DFT results

* potassium calcium bromide KCaBr3 in Cmcm, No. 63: WC theoretical smallest direct gap 4.610 eV
* Cd4S2Te3Zn in R3m, No. 160: hybrid DFT (HSE06) mean electron effective mass 0.13 electron masses
* Al2BGaN4 in I-42m, No. 121, (001) biaxial strain, ε = -3%: PET-OMAD-S (machine-learned potential) energy relative to the unstrained cell 20.07 meV/atom, mean in-plane stress, positive in tension -11.82 GPa
* barium lanthanum selenide BaLa2Se3 in P-3m1, No. 164: OFR2 formation energy -2.17 eV per atom
* AgCuFr2OS3 in Cm, No. 8: PET-MAD-S 1.6 (machine-learned potential) (remark: doubtful: it relaxed to a cell whose proportions differ from the given one's by over 8%) highest zone-centre vibration of the computed cell 572.8 cm⁻¹
* GePdSi in Pmn2_1, No. 31: PET-OMat-S (machine-learned potential) volume 17.1 Å³ per atom
* Br2Cl2CsOTa in C2, No. 5: B3PW91 theoretical band gap 3.87 eV
* potassium scandium thallium iodide K2ScTlI6 in R3, No. 146: HISS theoretical smallest direct gap 3.813 eV
* Cd6S2Se3Te in Cm, No. 8: Stillinger-Weber (force field) shear modulus (Hill average) 31.13 GPa, Young's modulus (Hill average) 78.25 GPa, highest zone-centre vibration of the computed cell 355.3 cm⁻¹, energy of mixing from Cd3STe2 and Cd3SSe2 in the P3m1 structure 6.041 meV/atom, Poisson's ratio (Hill average) 0.257, longitudinal speed of sound in a polycrystal 4.153 km/s
* Ti-Ru compound TiRu2 in Fd-3m, No. 227: hybrid DFT (HSE06) (remark: without LO-TO splitting) highest zone-center phonon frequency 314 cm⁻¹
* AsGa3InSb3 in Pmm2, No. 25, +0.75% [100] uniaxial strain: DFT-PBEsol (remark: without LO-TO splitting) highest zone-center phonon frequency 233 cm⁻¹
* rubidium lead iridium hydride RbPbIrH6 in F-43m, No. 216: hybrid DFT (HSE06) theoretical band gap 3.14 eV
* CdPSb in C2, No. 5: DFT (r2SCAN) (remark: without LO-TO splitting) highest zone-center phonon frequency 419 cm⁻¹
* zirconium niobium vanadium germanide Zr3NbV4Ge4 in I4mm, No. 107: PET-MAD-S 1.6 (machine-learned potential) volume 16.5 Å³ per atom
* KSnSe3 in P-1: DFT-PBEsol (remark: doubtful) static dielectric constant 13.6
* Co-Ni compound CoNi5 in Cmmm, No. 65, cell parameters taken from CoCu5: EAM (force field) lowest optical phonon at the zone centre (negative if imaginary) 160.4 cm⁻¹
* Cs4Au2BiSb in Amm2: DFT (r2SCAN) theoretical band gap 1.27 eV
* BaCa3Al8 in P3m1: DFT (r2SCAN) volume 22.4 Å³ per atom
* barium lanthanum ruthenium oxide Ba2LaRuO6 in R-3, No. 148, +2% [0001] uniaxial strain: B1WC (remark: not the ground state) largest spin moment on one atom 2.104 μB [experiment: unstrained Ba2LaRuO6 (P-1): ordered moment = 1.96 μB (powder, for Ru, neutron diffraction)]
* Ba3Lu2O7 in I4/mmm, +1% biaxial strain in the (110) plane: DFT (r2SCAN) (remark: without LO-TO splitting) highest zone-center phonon frequency 533 cm⁻¹
* C4CdHgN4S4 in I-4, No. 82: vdW-DF3-opt1 volume 18.7 Å³ per atom
* MgO4Se in Pmn2_1, No. 31: DFT-PBEsol formation energy -1.47 eV per atom [experiment: MgO4Se (phase not stated): formation enthalpy = -968.51 kJ/mol (298 K)]
* Al2BrIS2 in Cm, No. 8: PET-OMat-S+D3(BJ) (machine-learned potential) formation energy -1.15 eV per atom
* Mg-Sc-Co-Ni compound MgScCo3Ni in R3m, No. 160: DFT (r2SCAN) density 6.325 g/cm³, mean distance to the nearest neighbour 2.522 Å, lattice constant a 4.746 Å, lattice constant c 12.30 Å, mean distance from Ni to its 6 nearest neighbours 2.466 Å, mean distance from Co to its 6 nearest neighbours 2.404 Å
* Pd-Ga compound PdGa2 in Fm-3m, No. 225: DFT (LDA) formation energy -0.46 eV per atom
* CdMg2S2Se in R3m, No. 160: DFT-PBEsol volume 24.4 Å³ per atom
* zinc tungsten fluoride ZnWF6 in R-3, No. 148: DFT (r2SCAN) (remark: without LO-TO splitting) highest zone-center phonon frequency 631 cm⁻¹
* zirconium telluride ZrTe in P4/nmm, No. 129: mBEEF (remark: doubtful: it relaxed to a cell whose proportions differ from the given one's by over 8%) volume 27.9 Å³ per atom [experiment: ZrTe (P-6m2): volume = 23.68 Å³/atom (diffraction)]
* B4Al2PSb5 in P3m1: DFT-PBEsol (remark: without LO-TO splitting) highest zone-center phonon frequency 655 cm⁻¹
* N in Cmcm, No. 63, +1.5% [010] uniaxial strain: vdW-DF-cx volume 18.0 Å³ per atom
* magnesium indium gallium oxide Mg3InGaO6 in R3m, No. 160: DFT-PBEsol elastic constant C33 222.6 GPa, elastic constant C44 52.10 GPa, Poisson's ratio (Hill average) 0.333, longitudinal speed of sound in a polycrystal 6.865 km/s, transverse speed of sound in a polycrystal 3.434 km/s, elastic Debye temperature 503.7 K
* magnesium carbide MgC2 in P4_2/mnm, No. 136, (001) biaxial strain, ε = +0.5%: DFT (r2SCAN) lowest optical phonon at the zone centre (negative if imaginary) -107.1 cm⁻¹, mean electronic relative permittivity 3.895, long-wavelength refractive index (mean over directions) 1.974, birefringence (extraordinary less ordinary index) -0.156